Q: What does DFT (PBE) give for Nb₄WSi₃ (space group I4/mcm)?
A: The average volume per atom is 15.8 Å3/atom.

Task: estimate the r2SCAN meta-GGA result for Ba₂Ir₃B₂ (space group R3̄m) (no spin).
Answer: average volume per atom 18.1 Å3/atom

Task: estimate the DFT (PBE) result for La5Cu3O11 (space group P4/mmm).
Answer: average volume per atom 13.9 Å3/atom

Q: What does r2SCAN+U give for K₄V₂O₇ (potassium pyrovanadate) (space group C2/m) (no spin)?
A: The average volume per atom is 17.4 Å3/atom.

Q: What does DFT (PBE) give for DyIr₂B₂ (space group Fddd)?
A: The average volume per atom is 14.7 Å3/atom.

Task: estimate the r2SCAN meta-GGA result for y-yttrium disilicate.
Answer: average volume per atom 12.8 Å3/atom
In experiments on Y2Si2O7 (P21/m), the volume is 12.79 Å³/atom (diffraction).

Q: What does r2SCAN meta-GGA give for Li2Ni3CuGe2 (space group R3m)?
A: The average volume per atom is 11.4 Å3/atom.

Q: What does DFT (PBE) give for Cs₂NaAu (space group R3̄m)?
A: The average volume per atom is 62.2 Å3/atom.